Simulation summary

| formula | symmetry | case | expt. | method | remark | result |
|---|---|---|---|---|---|---|
| La3YAs4 | I4/mmm | Sc_{Y} defect, 1 out of 4 | - | DFT (PBE) | - | substitution energy 0.90 eV |
| romarchite (SnO) | - | 2D slab, 2-layer slab | SnO (P4/nmm): ionisation energy = 4.65 eV (film, p-type, measured in air, photoelectron spectroscopy in air) | PBE+D3(BJ) | - | ionization potential 4.52 eV |
| C14 Be2Mo | - | neutral V_{Mo} defect, 36-atom supercell, Be-rich conditions | - | r2SCAN meta-GGA | doubtful: it includes the strain energy of another functional's geometry | defect formation energy 3.03 eV |
| HfZrTiN3 | P3m1 | neutral V_{Ti} defect, relative to the pure elements, supercell of 24 atoms | - | r2SCAN meta-GGA | doubtful: it includes the strain energy of another functional's geometry | defect formation energy 2.88 eV |
| zinc-blende GaAs | F-43m | B substituting for Ga, 1 in 16 | - | DFT (PBE) | - | substitution energy 1.52 eV |
| (0001) hcp Cd surface | - | 15.9 Å thick | - | PBEsol+D3(BJ) | doubtful | density of states within about 0.2 eV of the Fermi level 0.275 states/eV per atom |
| In2Ga3AlN6 | P3m1 | - | - | HSE06 hybrid DFT | - | calculated widest gap near the Fermi level 1.854 eV; calculated gap between filled and empty levels 1.854 eV |
| TaNbC2 | R-3m | (11-20) surface, 7.9 Å film | - | WC | - | density of states within about 0.2 eV of the Fermi level 0.477 states/eV per atom |
| (11-20) HfWN2 surface | P-6m2 | 5.8 Å thick | - | DFT-LDA | - | calculated band gap 0.00 eV |
| (11-20) hexagonal ZnS surface | - | 3.8 Å thick | - | DFT (PBE) | - | surface energy 0.30 J/m² |
| CrBr3 | R-3 | - | optical gap = 1.48 eV (1.6 K, photoluminescence), ordered moment = 2.83 μB (rhombohedral BiI3 type, for Cr, polarized neutron diffraction) | HSE06 hybrid DFT | - | calculated widest gap near the Fermi level 2.908 eV; calculated gap between filled and empty levels 2.908 eV; largest spin moment on one atom 3.067 μB |
| (11-20) HfMoN2 surface | P-6m2 | 9.0 Å thick | - | DFT (PBE) | doubtful: it includes the strain energy of another functional's geometry | surface energy 1.27 J/m² |
| Li6CuAl | P-6m2 | - | - | vdW-DF-C09 | - | density of states within about 0.4 eV of the Fermi level 0.372 states/eV per atom; shear modulus (Hill average) 9.94 GPa; Young's modulus (Hill average) 26.62 GPa; elastic constant C11 41.97 GPa; elastic constant C12 28.97 GPa; elastic constant C13 8.59 GPa |
| GaAl2As3 | C2/m | neutral As-on-Al antisite, 30-atom cell | - | WC | - | density of states within about 0.4 eV of the Fermi level 0.414 states/eV per atom |
| RuIr | R-3m | (11-20) surface, 4.0 Å film | - | r2SCAN meta-GGA | - | work function 4.61 eV |
| In4GaSb5 | Imm2 | - | - | r2SCAN meta-GGA | - | energy of formation -0.23 eV per atom |
| TaN | P-62m | (10-10) surface, 7.5 Å film | TaN (phase not stated): work function = 4.3 eV (film, approximate, gate metal) | DFT (PBEsol) | - | work function 4.38 eV |
| MgCdHgZnS4 | P3 | - | - | DFT-LDA | doubtful: it includes the strain energy of another functional's geometry | energy of mixing from MgCd2ZnS4 and MgHg2ZnS4 in the P3m1 structure -0.444 meV/atom |
| 3R-TaS2 | - | 2D slab, 1-layer slab | - | PBE+D3(BJ) | - | cleavage energy 0.54 J/m² |
| RuPdSi4 | R-3m | Ge substituting for Si (10-fold site), 1 in 16 | - | DFT (PBE) | - | substitution energy 0.40 eV |
| TiZrNTe2 | R3m | 2D slab, 2-layer slab | - | PBE+D3(BJ) | doubtful | work function 4.32 eV |
| Nb3VC2 | P3m1 | (11-20) surface, 4.6 Å film | - | DFT (PBE) | - | mean distance to the nearest neighbour 2.057 Å; distance between the film's outermost nuclei 3.026 Å; shortest distance between two atoms 1.962 Å |
| (11-20) BeZnO2 surface | P3m1 | 7.4 Å thick | - | DFT (PBE) | - | mean distance to the nearest neighbour 1.692 Å; distance between the film's outermost nuclei 6.303 Å; shortest distance between two atoms 1.546 Å |
| BaHgPb | C2/m | Sr_{Ba} defect, 25% Sr doping | - | DFT (PBEsol) | - | lattice constant a 11.97 Å; lattice constant b 5.197 Å; lattice constant c 8.346 Å; mean distance from the doped site to its 16 nearest neighbours 3.821 Å; change in volume per atom -1.650 % |